* W3Mo5N8 [P3m1]: r2SCAN lattice constant a 2.850 Å, lattice constant c 22.97 Å, density 11.75 g/cm³, mean distance to the nearest neighbour 2.154 Å, shortest distance from W to its first shell of neighbours 2.125 Å, longest distance from W to its first shell of neighbours 2.258 Å
* CsLiTa₂O₆ (cesium lithium tantalum oxide) [Fm3̄m]: SevenNet-l3i5 (machine-learned potential) energy of formation -2.44 eV per atom
* rock-salt ThN [Fm3̄m]: rVV10 volume 17.7 Å³ per atom [experimental value: volume = 17.01 Å³/atom (diffraction)]
* intermetallic SrSnBi₂ [I4/mmm]: PET-OMAD-S (machine-learned potential) energy of formation -0.45 eV per atom
* ilmenite-type MgSnO₃: MACE-MPA-0 (machine-learned potential) (remark: without LO-TO splitting) top optical phonon 608 cm⁻¹
* cubic HfO₂: LDA mean electron mass 0.79 electron masses
* W₃ReSe₈ (tungsten rhenium selenide) [P6̄m2]: optB86b-vdW net moment 0.00 μB per atom
* BiSb3Pb4O14 [R-3m]: PW91 mean electron mass 1.50 electron masses
* GaN (gallium nitride) [P6₃/mmc]: rev-vdW-DF2 volume 15.8 Å³ per atom [experimental value: GaN (P63mc): volume = 11.52 Å³/atom (diffraction)]
* TlGaS₂ (thallium gallium sulfide) [I4/mcm], on the lattice of TlGaSe2: r2SCAN calculated band gap 1.22 eV [experimental value: unstrained TlGaS2 (C2/c): band gap = 2.45 eV (direct)]
* In2Ga3As5 [C2]: HSEsol calculated band gap 0.84 eV [experimental value: Ga0.6In0.4As (alloy, F-43m): band gap = 0.9 eV (polycrystal, direct, n-type, extrapolated to 0 K, optical absorption)]
* ZrWSe2Te2 [P3m1]: PBE+D3(BJ) (remark: doubtful) density of states within about 0.4 eV of the Fermi level 0.502 states/eV per atom